Simulation summary

## Mo2 Pt3 (space group P-3m1, #164), in the unit cell of Mo2Ru3
DFT-PBEsol results
calculated band gap: 0.0 eV

## ordered Cd0.5Zn0.5Se (space group R3m, #160), under biaxial strain of +4.5% in the (0001) plane, other dimensions fixed
GLLB-SC results
calculated smallest direct gap: 1.389 eV
measured: unstrained Cd0.5Zn0.5Se (alloy, F-43m): band gap 2.1 eV (experimental value quoted from Adachi's 2009 compilation)

## zinc-blende Si0.5Ge0.5 (space group F-43m, #216), (001) plane strained biaxially by +0.8%
DFT-PBEsol results
mean electronic relative permittivity: 15.25

## Pt3NiCu8 (space group Pmmm), +1.5% uniaxial strain along [100], other dimensions held
DFT-PBEsol results
mean distance to the nearest neighbour: 2.589 Å
shortest distance from Cu to its first shell of neighbours: 2.575 Å
longest distance from Cu to its first shell of neighbours: 2.622 Å

## rock-salt CaSe (space group Fm-3m, #225)
r2SCAN+D3(BJ) results
volume: 26 Å³ per atom

## C1 Ca3 Te1 (space group Pm-3m, #221), uniaxially strained by -2.25% along [001]
DFT-PBEsol results
energy relative to the unstrained cell: 3.965 meV/atom
uniaxial stress, positive in tension: -2.480 GPa

## GaVCGe (space group P3m1)
DFT-PBE results
formation energy: 0.3 eV per atom

## Tl (space group Fm-3m), +1.5% shear strain between [001] and [110]
DFT-PBE results
calculated band gap: 0.0 eV
measured: unstrained Tl (P63/mmc): band gap 0 eV (a metal, no gap)

## Ge1 Se1, nanosheet
DFT-PBE results
ionization potential: 4.3 eV

## ordered GaSe0.25S0.75 (space group P3m1, #156), (0001) plane strained biaxially by -1.6%
PET-MAD-S 1.6+D3(BJ) (machine-learned potential) results
energy relative to the unstrained cell: 5.211 meV/atom
mean in-plane stress, positive in tension: -2.456 GPa

## Hf2 O8 Si1 W1 (space group P2, #3)
CHGNet 0.3.0 (machine-learned potential) results
remark: without LO-TO splitting
highest zone-center phonon frequency: 726 cm⁻¹

## In4Ga2As3Sb3 (space group Amm2), at 4.5 GPa
DFT-PBEsol results
volume: 22 Å³ per atom